DFT results

| Compound | Symmetry | System | Functional | Remark | Result | experiment |
|---|---|---|---|---|---|---|
| In5As2Sb3 | R-3m, rhombohedral | - | hybrid DFT (HSE06) | - | density of states within about 0.2 eV of the Fermi level 0.450 states/eV per atom | - |
| Ag5Te2Se | C2/c | - | DFT (PBEsol) | - | formation energy 0.03 eV/atom | - |
| KLiTlAs | R3m, rhombohedral | - | PBEsol+D3(BJ) | - | calculated band gap 0.44 eV | - |
| InBr | Fm-3m, cubic | - | hybrid DFT (HSE06) | - | calculated band gap 1.93 eV | InBr (Cmcm): band gap = 2.13 eV (an indirect exciton gap, at 2 K, by wavelength-modulated absorption, on a single crystal) |
| Hf2TeSe6 | P-31m, trigonal | - | rev-vdW-DF2 | - | formation energy -0.88 eV/atom | - |
| CoAl4Ni2Cu | P4mm | - | DFT (PBEsol) | - | bulk modulus 164 GPa | - |
| Li2MgBr4 | Cmmm, orthorhombic | uniaxial strain ε = +0.8% along [010] | AM05 | - | calculated smallest direct gap 4.615 eV | - |
| CdGeZn2O4 | P2/m, monoclinic | lattice fixed to that of CdSnZn2O4 | DFT-LDA | - | calculated band gap 0.54 eV | - |
| Ge6SnSi3C6 | Pm, monoclinic | -1% biaxial strain parallel to (001) | hybrid DFT (HSE06) | - | volume 13.8 Å³/atom | - |
| MgAg2GeSe4 | Fmm2, orthorhombic | - | hybrid DFT (HSE06) | - | calculated band gap 1.18 eV | - |
| Pd3GeSe5 | R3, rhombohedral | - | hybrid DFT (HSE06) | - | density of states within about 0.2 eV of the Fermi level 0.256 states/eV per atom | - |
| Ba3NbO5 | Immm, orthorhombic | - | DFT (PBEsol) | - | density 6.313 g/cm³; mean distance to the nearest neighbour 2.267 Å; lattice constant a 4.026 Å; lattice constant b 6.084 Å; lattice constant c 12.56 Å; mean distance from the Nb site to its 6 nearest neighbours 2.020 Å | - |
| L12 VRh3 | - | +1.6% biaxial strain parallel to (111) | DFT (PBEsol) | - | density of states within about 0.2 eV of the Fermi level 0.614 states/eV per atom; mean Fermi velocity 4.739 10⁵ m/s; energy relative to the unstrained cell 12.84 meV/atom; mean in-plane stress, positive in tension 9.452 GPa | - |
| MnAl6Pb2 | P-62m | - | hybrid DFT (HSE06) | - | magnetic moment 0.22 μB/atom | - |
| ZrTa2Fe3 | P4/mmm, tetragonal | - | TPSS | - | calculated band gap 0.00 eV | - |
| β-InSe | P63/mmc | started as P63/mmc | evGW0@r2SCAN | - | calculated band gap 1.45 eV | band gap = 1.28 eV |
| Ni8PdAuSn2 | P-1, triclinic | - | PET-OMat-S (machine-learned potential) | - | volume 13.2 Å³/atom | - |
| Ni3Fe2Co2 | Imm2, orthorhombic | - | PET-OMat-S (machine-learned potential) | - | bulk modulus 173 GPa | - |
| SrRhO3 | Imma | - | hybrid DFT (HSE06) | - | magnetic moment 0.20 μB/atom | - |
| Ba8Sn3GeP8 | P1 | - | vdW-DF | doubtful: it includes the strain energy of another functional's geometry | formation energy -0.96 eV/atom | - |
| UGeS | I4/mmm, tetragonal | - | MACE-MPA-0 (machine-learned potential) | - | bulk modulus 88 GPa | - |
| CS2 | Cmce | at 1.5 GPa | rVV10 | - | calculated smallest direct gap 2.356 eV | - |
| Pu4As3P | Pm-3m, cubic | - | DFT (PBEsol) | - | calculated band gap 0.00 eV | - |
| Y4AuZn | P4/mmm, tetragonal | - | DFT (r2SCAN) | - | volume 26.9 Å³/atom | - |